BeCdPb2P4 [I-4] was studied in DFT-HSE06, where its theoretical E_gap equals 0.51 eV.
CoPdAs [F-43m] was studied in PET-OMat-S (machine-learned potential), where its enthalpy of formation equals -0.13 eV atom⁻¹.
Within DFT-r2SCAN, Co1 Fe8 Ni3 [C2/m] is found to have a D(E) averaged from about 0.4 eV below to about 0.4 eV above EF of 0.846 states/eV per atom, a spin polarization near the Fermi level of -68.87 %, a highest phonon frequency at q = 0 for the cell used in the calculation of 307.0 cm⁻¹ and a largest on-site spin moment of 2.972 μ_B.
Within DFT-r2SCAN, hexagonal WSi₂ is found to have a bulk modulus of 238 GPa. Experimentally, WSi2 (I4/mmm) has a bulk modulus of 222 GPa.
Au1 Pd1 Zr4 [P4/mmm] was studied in PET-OMat-S (machine-learned potential), where its min. optical phonon freq. at Γ (imag. as negative) equals 62.32 cm⁻¹.
Within DFT-r2SCAN, Mo2 N4 Nb1 Zr1 [Pmm2] is found to have a ρ_calc of 8.464 g/cm³, an average nearest-neighbor distance of 2.176 angstrom, a unit-cell parameter a of 2.966 angstrom, a b lattice parameter of 5.610 angstrom, a cell parameter along the c axis of 5.096 angstrom and a ⟨d⟩ from the Mo site to its 6 NNs of 2.180 angstrom.
In1 Mg1 Y2 [Fm-3m] was studied in DFT (LDA), where its theoretical E_gap equals 0.00 eV.
Au1 Rb1 [Fm-3m] was studied in optPBE-vdW (remark: without LO-TO splitting), where its highest Γ-point phonon frequency equals 68 cm⁻¹.
Zn2GeO4 [I-42d] was studied in DFT (LDA), where its cell volume per atom equals 11.4 A^3/atom. When Zn2GeO4 (R-3) is measured, the volume is 13.41 Å³/atom (diffraction).
Within DD-r2SCANH, Cs1 H1 Na1 P1 [P3m1] (at 3 GPa) is found to have a theoretical E_gap of 3.04 eV.
Within HSE06+D3(BJ), Hf1 Pt1 Se3 Te1 [P3m1] (+1.5% biaxial strain in the (0001) plane, other dimensions held) is found to have a strain-induced change in total energy of 5.681 meV atom⁻¹ and a mean in-plane stress (negative in compression) of 2.572 GPa.
Within r2SCAN+D3(BJ)-ATM, Al1 Lu1 O7 Si2 [C2] is found to have a mean clamped-ion dielectric constant of 3.086 and a n_avg (long-wavelength limit, mean over directions) of 1.756.
Ir1 Mg1 Rh1 Ti1 [F-43m] was studied in DFT-HSE06, where its D(E) averaged from about 0.2 eV below to about 0.2 eV above EF equals 0.050 states/eV per atom, its GH equals 117.7 GPa, its aggregate Young's modulus Y (VRH) equals 296.1 GPa, its second-order elastic constant C11 equals 360.9 GPa, its second-order elastic constant C12 equals 126.0 GPa and its second-order elastic constant C44 equals 117.8 GPa.
Within GAM, As1 Cd2 Sb3 Sn2 [C2] (+3% uniaxial strain along [100], other dimensions held) (remark: without LO-TO splitting) is found to have a highest Γ-point phonon frequency of 167 cm⁻¹.
Ga1 In1 Mn2 [P4/mmm] was studied in DFT-r2SCAN (remark: doubtful), where its enthalpy of formation equals -0.08 eV atom⁻¹.
Rb2PdAgF6 [Fm-3m] was studied in DFT-PBEsol, where its enthalpy of formation equals -1.88 eV atom⁻¹.
Within SevenNet-0+D3(BJ) (machine-learned potential), Br6 Li2 Sn1 [R-3] (at 4 GPa) (remark: without LO-TO splitting) is found to have a highest Γ-point phonon frequency of 302 cm⁻¹.
Within optPBE-vdW, Ag1 Au1 [P-3m1] is found to have a cell volume per atom of 18.2 A^3/atom.
As4 Cd1 Hg1 Sr4 [Cm] (-0.5% biaxial strain in the (001) plane) was studied in DFT-HSE06, where its cell volume per atom equals 28.9 A^3/atom.
Within DFT (LDA), Ba1 Be1 O4 Sn1 [Cm] is found to have an enthalpy of formation of -2.56 eV atom⁻¹.
Within evGW0@r2SCAN, Al1 H2 K1 [Cmcm] is found to have a theoretical E_gap of 2.55 eV.
Within DFT-HSE06, Se4 Sn5 Te1 [R-3m] is found to have a cell volume per atom of 28.1 A^3/atom.
TaW4 [I4/mmm] was studied in DFT-r2SCAN, where its room-temperature resistivity equals 4.7 μΩ-cm. As measured, Ta0.2W0.8 (alloy, Im-3m) has a resistivity of 10.5 μΩ cm (polycrystal, powder metallurgy, read from smoothed curve).
B2 Ba1 Mg1 S6 Sr1 [Cm] (+1% biaxial strain in the (100) plane) was studied in DFT-PBEsol, where its cell volume per atom equals 21.4 A^3/atom.